Calculated properties

When unstrained CoTa2 (I4/mcm) is measured, a = 6.116, c = 4.969 Å (diffraction). According to r2SCAN meta-GGA, CoTa2 [No. 140] (+1% biaxial strain in the (110) plane) has a lattice constant a of 6.081 Å, a lattice constant c of 5.017 Å, a density of 15.07 g/cm³, a mean distance to the nearest neighbour of 2.571 Å, a shortest distance from Co to its first shell of neighbours of 2.509 Å and a longest distance from Co to its first shell of neighbours of 2.617 Å.

At the HSE06 hybrid DFT level, HgCuAgSiS4 [No. 82] shows a lattice constant a of 5.550 Å, a lattice constant c of 10.87 Å, a density of 5.239 g/cm³ and a mean distance to the nearest neighbour of 2.269 Å.

At the r2SCAN meta-GGA level, Pd8TeSe [No. 5] shows a lattice constant a of 9.792 Å, a lattice constant b of 4.911 Å, a lattice constant c of 8.102 Å, a density of 10.93 g/cm³, a mean distance to the nearest neighbour of 2.575 Å and a β of the conventional cell of 124.4 °.

At the DFT (PBEsol) level, Co6NiGe [No. 187] (-0.75% biaxial strain in the (0001) plane) shows a lattice constant a of 4.922 Å, a lattice constant c of 4.032 Å, a density of 9.518 g/cm³, a mean distance to the nearest neighbour of 2.446 Å, a shortest distance from Co to its first shell of neighbours of 2.434 Å and a longest distance from Co to its first shell of neighbours of 2.489 Å.